BaAg2SnS2Se2 (C2); PET-OMat-S+D3(BJ) (machine-learned potential); atomic volume 26.1 Å^3/atom
BaVO2 (R-3m); r2SCAN meta-GGA (remark: not the ground state); atomic volume 14.2 Å^3/atom
Tl2HfBr2I4 (C2/m); DFT-LDA; atomic volume 32.4 Å^3/atom
ordered Si0.5Ge0.5 (P-6m2); PET-MAD-S 1.6 (machine-learned potential); atomic volume 21.4 Å^3/atom
TaMo5 (P-3m1); EAM (force field); atomic volume 15.9 Å^3/atom
SnBi2Se2Te2 (R3m), +1.6% biaxial strain in the (0001) plane; vdW-DF-cx; atomic volume 31.9 Å^3/atom
AlBAs2 (R3m), +1% biaxial strain in the (0001) plane; DFT (PBEsol); atomic volume 18.5 Å^3/atom
indium tantalate (C2/m), +0.75% uniaxial strain along [010]; PET-MAD-S 1.6 (machine-learned potential); atomic volume 14.2 Å^3/atom [lab value: unstrained InTaO4 (P2/c): volume 11.98 Å³/atom (diffraction)]
Mg2SnSe4 (I-42m); PET-OMat-S (machine-learned potential); atomic volume 29.7 Å^3/atom
mercury selenide (P3221), -2.25% uniaxial strain along [1-100]; r2SCAN meta-GGA; atomic volume 27.6 Å^3/atom [lab value: unstrained HgSe (F-43m): volume 28.07 Å³/atom (diffraction)]
Pd2Ag2Zn (I4/mmm); optB86b-vdW; atomic volume 15.4 Å^3/atom
LaAlH6 (Fm-3m); PET-MAD-S 1.6 (machine-learned potential); atomic volume 15.4 Å^3/atom
Na2BaSrSb2 (P-4m2); N12; atomic volume 38.4 Å^3/atom
Ba2NiGe (R3m); BEEF-vdW; atomic volume 37.1 Å^3/atom
Ag2Au (I4/mmm); r2SCAN meta-GGA; atomic volume 17.3 Å^3/atom
CdSiN2 (I-42d), at 8 GPa; BLYP+D3(BJ); atomic volume 11.5 Å^3/atom
CoPd3 (P4/mmm), -1% biaxial strain in the (001) plane; DFT (PBEsol); atomic volume 13.6 Å^3/atom
ordered Sn0.3Si0.7 (I-4m2), at 1 GPa; r2SCAN meta-GGA; atomic volume 23.7 Å^3/atom
SrCuO6I (P312), +0.75% uniaxial strain along [1-100]; AM05; atomic volume 14.1 Å^3/atom
Ti6ZnSn2 (P-62m); PET-MAD-S 1.6 (machine-learned potential) (remark: doubtful: it relaxed to a cell whose proportions differ from the given one's by over 8%); atomic volume 17.9 Å^3/atom
BaSrY4O8 (F-43m); GAM; atomic volume 17.7 Å^3/atom
K2PdO2 (Immm); optB88-vdW; atomic volume 16.3 Å^3/atom
Sr3Sc2O7 (I4/mmm); r²SCAN+rVV10; atomic volume 14.3 Å^3/atom
GeSe2O6 (P21/c), -1% biaxial strain in the (100) plane; DFT (PBEsol); atomic volume 13.8 Å^3/atom
Cu5InTe (P4/mmm); DFT (PBEsol); atomic volume 15.5 Å^3/atom
AlN (R3m); N12; atomic volume 10.1 Å^3/atom [lab value: AlN (P63mc): volume 10.43 Å³/atom (diffraction)]
LaAlSi2 (P-3m1); SG4; atomic volume 20.9 Å^3/atom [lab value: volume 21.80 Å³/atom (diffraction)]
lithium thioindate (R-3m); LAK; atomic volume 19.4 Å^3/atom [lab value: LiInS2 (Pna21): volume 22.43 Å³/atom (diffraction)]
NaLiBr2 (P4/mmm); r2SCAN meta-GGA; atomic volume 23.8 Å^3/atom
In2AlNSb2 (P3m1); HSE06 hybrid DFT; atomic volume 25.8 Å^3/atom
PbSi4C (Imm2), -2.4% uniaxial strain along [010]; PET-OMat-S (machine-learned potential); atomic volume 19.4 Å^3/atom
zirconium disulfide (C2/m); r²SCAN+D3(BJ); atomic volume 22.6 Å^3/atom